Calculated properties

compound  symmetry  case  theory  result  measured
ZrGe2N4  P-3m1  -  HSE06  calculated least direct gap 2.59 eV  -
rhombohedral NaAs4O6Cl  No. 160  -  HSE06  calculated least direct gap 4.87 eV  -
monoclinic Ca11Te9Br4  No. 12  -  HSE06  calculated least direct gap 2.68 eV  -
Nb2Ru2Sb2H  Cm  no spin  r²SCAN  calculated least direct gap 0.51 eV  -
cubic Ba2BiAlO6  No. 225  -  HSE06  calculated least direct gap 1.19 eV  -
Lu2ScGa5O12  I41/acd  -  HSE06  calculated least direct gap 5.29 eV  -
Cs2PbF6  P-3m1  -  HSE06  calculated least direct gap 5.80 eV  -
triclinic Zn2GaSe3Br  No. 1  -  HSE06  calculated least direct gap 2.78 eV  -
double perovskite strontium aluminum niobate  -  -  HSE06  calculated least direct gap 4.51 eV  -
orthorhombic ScZrF7  No. 18  -  r²SCAN  calculated least direct gap 6.29 eV  -
orthorhombic Zn3AsI3  No. 36  -  HSE06  calculated least direct gap 2.59 eV  -
kesterite-type copper zinc germanium sulfide  -  -  HSE06+D3  calculated least direct gap 2.16 eV; density 4.50 g/cm³; energy above competing phases -18 meV/atom  band gap 2.25 eV (single crystal, spectroscopic ellipsometry at room temperature); Cu2ZnGeS4 (tetragonal): density 4.3561 g/cm³ (calculated from X-ray cell)